Computed values

* Sc3B2N5 (I4/mmm): PET-OMAD-S (machine-learned potential) (remark: without LO-TO splitting) top zone-centre optical mode 910 cm⁻¹
* ordered AlP₀.₅As₀.₅ (C2): DFT (PBE) (remark: without LO-TO splitting) top zone-centre optical mode 423 cm⁻¹
* PbSnGe₂ (R3m): MACE-MPA-0 (machine-learned potential) (remark: without LO-TO splitting) top zone-centre optical mode 175 cm⁻¹
* ordered GaP₀.₄As₀.₄Sb₀.₂ (Imm2): DFT (r2SCAN) (remark: without LO-TO splitting) top zone-centre optical mode 353 cm⁻¹
* ordered W₀.₅Mo₀.₅SSe (P3m1), +3% biaxial strain in the (0001) plane: GFN1-xTB (tight binding) (remark: without LO-TO splitting) top zone-centre optical mode 400 cm⁻¹
* ordered Sn₀.₅Si₀.₅O₂ (F4̄3m): DFT (PBE) (remark: without LO-TO splitting) top zone-centre optical mode 1061 cm⁻¹
* Hf₂TaC₃ (Immm): PET-MAD-S 1.6 (machine-learned potential) (remark: without LO-TO splitting) top zone-centre optical mode 608 cm⁻¹
* Zn₃Be₂S₄Se (R3m): DFT (r2SCAN) (remark: without LO-TO splitting) top zone-centre optical mode 625 cm⁻¹
* ordered GaP₀.₅As₀.₅ (P3m1): DFT (PBE) (remark: without LO-TO splitting) top zone-centre optical mode 353 cm⁻¹
* PdSr₂O₃ (Immm): PET-OMat-S+D3(BJ) (machine-learned potential) (remark: without LO-TO splitting) top zone-centre optical mode 624 cm⁻¹
* ZrNbN2 (P-6m2), -1% biaxial strain in the (0001) plane: DFT (PBEsol) (remark: without LO-TO splitting) top zone-centre optical mode 657 cm⁻¹
* Al₂GaSb₃ (I4̄m2): SevenNet-l3i5 (machine-learned potential) (remark: without LO-TO splitting) top zone-centre optical mode 285 cm⁻¹
* Al₂BiLaO₆ (P4/mmm): SevenNet-0 (machine-learned potential) (remark: without LO-TO splitting) top zone-centre optical mode 680 cm⁻¹
* wurtzite cuprous hydride, +2% biaxial strain in the (10-10) plane: DFT (PBE) (remark: without LO-TO splitting) top zone-centre optical mode 1140 cm⁻¹
* YGa₂B₃N₆ (P3m1): PET-MAD-S 1.6 (machine-learned potential) (remark: without LO-TO splitting) top zone-centre optical mode 1181 cm⁻¹
* rock-salt yttrium monoarsenide (Fm3̄m): DFT (PBEsol) (remark: without LO-TO splitting) top zone-centre optical mode 189 cm⁻¹
* Al2SeS (Pmn21): PET-MAD-S 1.6 (machine-learned potential) (remark: without LO-TO splitting) top zone-centre optical mode 462 cm⁻¹
* ordered Ga₀.₅Al₀.₅Ru (Fm3̄m), on the lattice of GaNi2Al: PET-OMat-S (machine-learned potential) (remark: without LO-TO splitting) top zone-centre optical mode 380 cm⁻¹
* ordered In₀.₅Ga₀.₅As (P3m1), +1.6% biaxial strain in the (0001) plane: MACE-MPA-0 (machine-learned potential) (remark: without LO-TO splitting) top zone-centre optical mode 231 cm⁻¹
* Li₅As (R32): DFT (PBE) (remark: without LO-TO splitting) top zone-centre optical mode 427 cm⁻¹
* molybdenum monophosphide (MoP) (P6̄m2), -2% biaxial strain in the (10-10) plane: SevenNet-l3i5 (machine-learned potential) (remark: without LO-TO splitting) top zone-centre optical mode 381 cm⁻¹; vs experiment: unstrained MoP (P-6m2): highest zone-centre phonon = 409 cm⁻¹ (single crystal, Raman at room temperature)
* 1T-stannic selenide (P3̄m1): DFT (LDA) (remark: without LO-TO splitting) top zone-centre optical mode 242 cm⁻¹
* YGa₂N₃ (Immm): DFT (PBE) (remark: without LO-TO splitting) top zone-centre optical mode 576 cm⁻¹
* TiY₃O₆ (Cm): MACE-MPA-0 (machine-learned potential) (remark: without LO-TO splitting) top zone-centre optical mode 549 cm⁻¹
* beta-Sn3N4 (P63/m): DFT (LDA) (remark: without LO-TO splitting) top zone-centre optical mode 777 cm⁻¹
* ScAuCs₂Cl₆ (P3̄m1): PET-OMat-S (machine-learned potential) (remark: without LO-TO splitting) top zone-centre optical mode 266 cm⁻¹
* ordered ZnS₀.₅Se₀.₅ (P4̄m2), +1% biaxial strain in the (001) plane: CHGNet 0.3.0+D3(BJ) (machine-learned potential) (remark: without LO-TO splitting) top zone-centre optical mode 246 cm⁻¹
* MgInAlO4 (R3m): DFT (r2SCAN) (remark: without LO-TO splitting) top zone-centre optical mode 724 cm⁻¹
* NaKGeF6 (F-43m): DFT (PBEsol) (remark: without LO-TO splitting) top zone-centre optical mode 606 cm⁻¹
* BiSbTe3, sheet, +4.5% biaxial strain in its plane: DFT (PBE) (remark: without LO-TO splitting) top zone-centre optical mode 147 cm⁻¹
* wurtzite InAs (P63mc): DFT (PBE) (remark: without LO-TO splitting) top zone-centre optical mode 203 cm⁻¹; vs experiment: InAs (P63mc): highest zone-centre phonon = 217.2 cm⁻¹ (nanostructure, 78 K, Raman scattering)
* TaSi5C5Sn (P3): PET-OMat-S (machine-learned potential) (remark: without LO-TO splitting) top zone-centre optical mode 758 cm⁻¹